Computed values

| Formula | Space group | Case | Method | Remark | Result | expt. |
|---|---|---|---|---|---|---|
| Zr2GeSi3 | C2 | - | GGA-PBEsol | doubtful | unit-cell parameter b 8.673 Å | - |
| MgCd2Zn3O6 | C2 | antimony-for-cadmium substitution (Sb_Cd), doped with 25% antimony | GGA-PBE | - | unit-cell parameter b 4.843 Å; c-axis lattice parameter 6.708 Å; average nearest-neighbor distance at the 4-coordinate dopant site 2.164 Å; volume change per atom 1.767 % | - |
| TiWO5 | Pmn21 | fluorine-for-oxygen substitution (F_O) (next to 1 Ti and 1 W), doped with 10% fluorine | r²SCAN | doubtful | unit-cell parameter b 3.764 Å; volume change per atom -0.316 % | - |
| InTeI | - | Sb substituting for Te in a sheet, 25% Sb | GGA-PBE | doubtful | unit-cell parameter b 8.575 Å | - |
| YLuTa2O8 | P2 | - | GGA-PBE | doubtful | unit-cell parameter b 5.582 Å; average bond length from Y to its 8 closest atoms 2.406 Å | - |
| Ga | Cmce | - | GGA-PBEsol | doubtful | unit-cell parameter b 7.640 Å; c-axis lattice parameter 4.520 Å | a = 4.521, b = 7.662, c = 4.527 Å (293 K, on the paper's own axes) |
| stibioclaudetite (SbAsO3) | P21/c | - | PBE+D3(BJ) | doubtful | unit-cell parameter b 12.95 Å | a = 4.58, b = 13.16 Å (X-ray diffraction, on the paper's own axes) |
| Sb2S3 | C2/m | arsenic-for-sulfur substitution (As_S) (3-fold site), 1 out of 18 | r²SCAN+D3(BJ) | - | unit-cell parameter b 3.801 Å; c-axis lattice parameter 9.120 Å; average nearest-neighbor distance at the 3-coordinate dopant site 2.675 Å; volume change per atom -2.611 % | - |
| PtPdSe4 | P21/c | - | rev-vdW-DF2 | doubtful | unit-cell parameter b 7.784 Å | - |
| Ag3Au2InSn2 | Pm | palladium-for-silver substitution (Pd_Ag) (12-fold site), doped with 16.7% palladium | GGA-PBEsol | doubtful | unit-cell parameter b 4.201 Å; c-axis lattice parameter 6.724 Å; volume change per atom -1.938 % | - |
| ordered Hf0.5Ti0.5O2 | Pmc21 | tantalum-for-hafnium substitution (Ta_Hf), 1 out of 4 | r²SCAN | doubtful | unit-cell parameter b 9.204 Å | - |
| ordered Ga0.5Al0.5As | Cm | selenium-for-arsenic substitution (Se_As) (site 1 of 4), 25% Se-doped, biaxial ε∥ = -0.8% in (100) (parent hex. {0001}) | GGA-PBEsol | - | unit-cell parameter b 3.983 Å; c-axis lattice parameter 6.884 Å; average nearest-neighbor distance at the 4-coordinate dopant site 2.533 Å; volume change per atom 2.336 % | - |